With PBE, we obtain for the (10-10) surface of cadmoselite (CdSe) (14.9 Å thick film) an E_vac − E_CBM of 4.55 eV. In experiments on CdSe (P63mc), the electron affinity is 4.95 eV (approximate value).
Calculations on a sheet of InGaSSe (R3m) (3 layers) with PBEsol+D3(BJ) (remark: doubtful) yield an E_vac − E_CBM of 4.46 eV.
Calculations on the (11-20) rhombohedral In3Ga2P3As2 surface (R3m, #160) (8.2 Å thick film) with PBE+D3(BJ) yield an E_vac − E_CBM of 3.90 eV.
Calculations on the (11-20) trigonal Ga2AlPAs2 surface (P3m1, #156) (7.9 Å thick film) with HSE06@PBE yield an E_vac − E_CBM of 3.89 eV.
With HSE06@PBE, we obtain for the (100) monoclinic Ga2PAs surface (C2/m, #12) (6.6 Å thick film) an E_vac − E_CBM of 3.64 eV.
Calculations on the (110) tetragonal CdZnTe2 surface (I-42d, #122) (4.4 Å thick film) with PBEsol yield an E_vac − E_CBM of 3.22 eV.
Calculations on the (110) gamma-CuBr surface (6.1 Å thick film) with r²SCAN yield an E_vac − E_CBM of 4.00 eV.
With vdW-DF-cx, we obtain for the (010) monoclinic MgCdZn4O6 surface (Cm, #8) (5.0 Å thick film) an E_vac − E_CBM of 4.43 eV.
With optB88-vdW, we obtain for an atomically thin sheet of monoclinic W2SeTe3 (Pm, #6) (1L nanosheet) (remark: doubtful) an E_vac − E_CBM of 4.53 eV.
Calculations on the (11-20) surface of MgCdTe2 (P3m1) (9.1 Å film) with LDA yield an E_vac − E_CBM of 3.77 eV.
Calculations on Se_Pt[0] in a sheet of SnPtTeSSe2 (supercell size: 36 atoms) with PBEsol (remark: doubtful) yield an E_vac − E_CBM of 4.44 eV.
With HSE06, we obtain for the (110) KCl surface (20.3 Å thick film) an E_vac − E_CBM of 1.20 eV. Measurements on KCl (Fm-3m) find an electron affinity of 0.6 eV (published photoelectric threshold minus luminescence-excitation gap).
Calculations on an atomically thin sheet of rhombohedral Zr2N2ClBr (R3m, #160) (1L nanosheet) with PBE+D3(BJ) (remark: doubtful) yield an E_vac − E_CBM of 4.82 eV.
With revPBE+D3(BJ), we obtain for the (11-20) rhombohedral AlH3 surface (R-3c, #167) (9.0 Å thick film) an E_vac − E_CBM of 4.69 eV.
Calculations on a neutral Se-on-S antisite (site 3 of 3) in a sheet of W2S3Se (36-atom cell) with revPBE (remark: doubtful) yield an E_vac − E_CBM of 3.27 eV.
Calculations on the (001) surface of Ba2ZnO3 (C2/c) (6.2 Å film) with revTPSS yield an E_vac − E_CBM of 1.61 eV.
Calculations on the (010) orthorhombic AlTaO4 surface (Pbcn, #60) (5.6 Å thick film) with r²SCAN yield an E_vac − E_CBM of 2.79 eV.
With r2SCAN+D3(BJ), we obtain for an atomically thin sheet of rhombohedral InGaSe2 (R3m, #160) (2L) (remark: doubtful) an E_vac − E_CBM of 4.08 eV.
Calculations on a sheet of ZrSSe (R3m) (2 layers) with LDA (remark: doubtful) yield an E_vac − E_CBM of 5.88 eV.
Calculations on the (11-20) hexagonal BaS surface (P6_3/mmc, #194) (10.9 Å thick film) with r²SCAN yield an E_vac − E_CBM of 1.95 eV. In experiments on BaS (cubic, Fm-3m), the electron affinity is 0.84 eV (800 K).
Calculations on the (110) orthorhombic Ga3P2As surface (Cmc2_1, #36) (7.6 Å thick film) with HSE06@PBE yield an E_vac − E_CBM of 3.46 eV.
With HSE06@PBE, we obtain for a sheet of W2SSe2Te (Cm) (1 layer) (remark: doubtful) an E_vac − E_CBM of 2.99 eV.
Calculations on the (010) orthorhombic GeSi3 surface (Imm2, #44) (hydrogen-terminated film, 6.4 Å thick) with r²SCAN yield an E_vac − E_CBM of 3.48 eV.
Calculations on the (11-20) surface of InGaAlSb3 (P3m1) (6.7 Å film) with PBE+D3 yield an E_vac − E_CBM of 4.49 eV.
Calculations on a (100) thin film of In2AlN3 (about 10 Å thick, orientation given in the ordered crystal's axes, with antimony in place of the outermost indium) with WC yield an E_vac − E_CBM of 2.98 eV.
With PBE+D3(BJ), we obtain for an atomically thin sheet of monoclinic PtNiO4 (C2/m, #12) (2L) an E_vac − E_CBM of 6.79 eV.
With r²SCAN, we obtain for a (001) film of Ta3N5 (about 10 Å thick) an E_vac − E_CBM of 3.31 eV.
With LDA, we obtain for the (100) tetragonal YSc2InN4 surface (I4/mmm, #139) (11.6 Å thick film) an E_vac − E_CBM of 3.27 eV.
Calculations on the (100) surface of Ga4AlAs5 (Imm2) (8.1 Å film) with r2SCAN+D3(BJ) yield an E_vac − E_CBM of 3.99 eV.
With PBEsol, we obtain for the (11-20) surface of wurtzite BP (P63mc) (11.2 Å film) an E_vac − E_CBM of 4.59 eV.
Calculations on the (010) orthorhombic Na3AlGeSe surface (Ima2, #46) (20.6 Å thick film) with PBEsol yield an E_vac − E_CBM of 2.18 eV.
Calculations on the (010) orthorhombic Sr2CuO3 surface (Immm, #71) (8.0 Å thick film) with PBE yield an E_vac − E_CBM of 3.03 eV.